DFT results

Task: estimate the GGA-PBEsol result for bismuth orthoborate (P2<sub>1</sub>/c).
Answer: theoretical direct band gap 3.095 eV

In experiments on NiSbS (P213), the volume is 17.41 Å³/atom (diffraction).
Task: estimate the r²SCAN result for nickel antimony sulfide (P2<sub>1</sub>3).
Answer: volume per atom 17 Å³ per atom

Task: estimate the GGA-PBEsol result for MnCu<sub>4</sub>S<sub>5</sub>(100) surface (I-4) (16.2 Å thick film).
Answer: work function φ 5.5 eV

Q: What does PET-OMat-S (machine-learned potential) give for chromium substituting for vanadium in BaV<sub>2</sub>P<sub>2</sub> (I4/mmm) (1 of 10 replaced)?
A: The substitutional energy is 0.5 eV.

Q: What does GGA-PBEsol give for RbScGaF<sub>7</sub> (Amm2)?
A: The Debye temperature derived from elastic moduli is 410.3 K.

In the lab, SnI2 (C2/m) shows a band gap of 2.4 eV.
Task: estimate the optPBE-vdW result for SnI2 (C2/m).
Answer: theoretical widest band gap in the vicinity of the Fermi level 1.666 eV and theoretical energy of the lowest unoccupied state relative to the highest occupied state 1.666 eV

Q: What does GGA-PBEsol give for neutral zirconium on the aluminum site in Zr<sub>2</sub>TiAl<sub>3</sub> (P6<sub>3</sub>/mmc) (36-atom supercell) (remark: doubtful: the average over energy may be far from the value at the Fermi level itself, and can even change the other way)?
A: The near-Fermi-level density of states (DOS, window half-width ≈ 0.4 eV) is 0.943 states/eV per atom.

Q: What does BEEF-vdW give for TaZn<sub>3</sub>(10-11) surface (P6<sub>3</sub>/mmc) (9.4 Å thick film) (remark: doubtful: it includes the strain energy of another functional's geometry)?
A: The surface energy per unit area is 2.0 J/m^2.